Computed values

Sc2YN3 (P-3m1) by hybrid DFT (HSE06) (remark: doubtful: the step to a band edge, which was taken from another method's bands, may not hold here) => calculated energy band gap 0.9 eV
chalcopyrite CuInSe2 (I-42d), +2% biaxial strain in the (001) plane, other dimensions held by PET-OMat-S (machine-learned potential) => total energy per atom referenced to zero strain 6.884 meV atom⁻¹, mean in-plane stress σ∥ (positive = tensile) 2.076 GPa
NiCl2 (C2/m) by DFT (LDA) (remark: not the ground state) => largest single-site spin moment (m_max) 1.398 μ_B [lab value: NiCl2 (R-3m): ordered moment = 2.11 μB (for Ni)]
ordered MoS0.5Se1.5 (P-3m1), P-3m1 site ordering, fraction of unlike pairs = 5% by r²SCAN+D3(BJ)-ATM => energy relative to the ordered P3m1 structure 1.104 meV atom⁻¹